First-principles data

- rhombohedral ordered PbSe0.2Te0.8 (11-20) (R-3m), 9.0 Å film: HSEsol conduction band minimum below the vacuum level 3.83 eV
- orthorhombic TiNbSi4 (110) (F222), 8.3 Å film: GGA-PBE N(E) within ~0.2 eV of EF 0.532 states/eV per atom
- rhombohedral Li4PCl (R-3m): GGA-PBEsol G_Hill 18.38 GPa, VRH-averaged elastic modulus E 43.94 GPa, C11 68.39 GPa, C12 12.98 GPa, C13 7.79 GPa
- trigonal Li5In4 (0001) (P-3m1), 8.8 Å film: GGA-PBEsol surface energy 0.66 J/m²
- orthorhombic WTiO4 (100) (Imm2), 6.0 Å film: GGA-PBEsol (remark: doubtful: the gap is so narrow that the bands may be crossed or inverted) calculated energy gap 0.08 eV
- NiAs-type MnSb (11-20) (P63/mmc), 6.1 Å film: GGA-PBE N(E) within ~0.4 eV of EF 0.647 states/eV per atom, DOS spin polarization near EF -2.29 %, largest on-site spin moment 3.587 μ_B
- monoclinic ordered Si0.5Ge0.25Sn0.25 (010) (Cm), 5.1 Å film: GGA-PBEsol surface energy 0.55 J/m²
- anatase-type ZrO2 (110) (I41/amd), 7.1 Å film: GGA-PBE conduction band minimum below the vacuum level 2.59 eV; vs expt.: ZrO2 (phase not stated): electron affinity = 2.07 eV
- In, film, in (001) orientation,, about 11 Å thick, with Al for the outermost In: GGA-PBEsol (remark: doubtful) vacuum work function 4.37 eV
- GeMg2Se3 (P-3m1), (11-20) surface, 5.9 Å film: PET-OMAD-S (machine-learned potential) surface energy 0.80 J/m²
- orthorhombic ordered Hf0.5Ti0.5O2 (010) (P21212), 7.6 Å film: r²SCAN IP 6.78 eV
- cubic ThB12 (001) (Fm-3m), 7.6 Å film: r2SCAN+SOC (remark: doubtful: it includes the strain energy of another functional's geometry) surface energy 3.65 J/m²
- hexagonal RuIr (11-20) (P-6m2), 5.4 Å film: SevenNet-0 (machine-learned potential) surface energy 2.75 J/m²
- orthorhombic KLaC2O6 (100) (Pmn21), 5.1 Å film: PBE+D3(BJ) IP 5.77 eV
- orthorhombic Zr3WRu2Si3 (010) (Amm2), 11.8 Å film: r²SCAN (remark: doubtful: it includes the strain energy of another functional's geometry) surface energy 2.62 J/m²
- TiO2-II: LDA unit cell dimension a 4.505 angstrom, unit-cell parameter b 5.445 angstrom, c lattice constant 4.854 angstrom, crystallographic density Dx 4.455 g/cc, nearest-neighbor distance averaged over all atoms 1.863 angstrom, minimum nearest-neighbour distance 1.863 angstrom; vs expt.: a = 4.531, b = 5.501, c = 4.906 Å (powder, on the paper's own axes), density = 4.33 g/cm³ (columbite TiO2-II)
- KNaLi2Se2 (P4mm), P substituting for Se (site 1 of 2), under +1% of biaxial strain in the (001) plane, 12.5% P: GGA-PBEsol total spin moment per cell 1 μ_B, largest on-site spin moment 0.702 μ_B
- cubic BAs (110), 10.1 Å film: GGA-PBEsol IP 5.15 eV
- monoclinic ordered Sn0.25Ge0.75O2 (C2): GGA-PBEsol formation energy -1.58 eV per atom
- tetragonal SiS2 (P42/nmc), two-dimensional (2D) nanosheet, 1 layer: PBE+D3(BJ) conduction band minimum below the vacuum level 3.80 eV
- tetragonal Li2TaNbO6 (I4mm): SevenNet-0 (machine-learned potential) formation energy -2.56 eV per atom
- trigonal Mg3Zn3S5Se (P3m1): RPBE calculated largest spacing between adjacent energy levels near the Fermi level 2.329 eV, calculated highest occupied to lowest unoccupied eigenvalue gap 2.329 eV
- trigonal TaWMoN3 (P3m1), neutral point defect C_i, 24-atom cell, from the pure elements: GGA-PBE (remark: doubtful: it includes the strain energy of another functional's geometry) defect formation energy 4.28 eV
- rhombohedral ErTlSeTe (R3m): r²SCAN net magnetic moment μ 0.74 Bohr magnetons per atom
- Mg4S2SeTe (P3m1): PET-MAD-S 1.6 (machine-learned potential) formation energy -1.44 eV per atom
- Be4ReGa (F-43m): GGA-PBEsol N(E) within ~0.4 eV of EF 0.480 states/eV per atom
- trigonal GaAlB2N4 (11-20) (P3m1), 4.3 Å film: optB88-vdW IP 5.26 eV
- orthorhombic PtPd3Si4 (Cmc21): r²SCAN N(E) within ~0.4 eV of EF 0.252 states/eV per atom
- α-MgSO4: GGA-PBE calculated largest spacing between adjacent energy levels near the Fermi level 5.506 eV, calculated highest occupied to lowest unoccupied eigenvalue gap 5.506 eV
- tetragonal FeCo6Pt7 (P4/mmm): GGA-PBE N(E) within ~0.4 eV of EF 1.129 states/eV per atom, DOS spin polarization near EF -59.79 %, largest on-site spin moment 2.981 μ_B
- GeBiSbTe4 (Cm), sheet, 1 layer: rev-vdW-DF2 (remark: doubtful) conduction band minimum below the vacuum level 5.05 eV
- monoclinic Hf2ZrN2 (P2/m): PW91 N(E) within ~0.4 eV of EF 0.426 states/eV per atom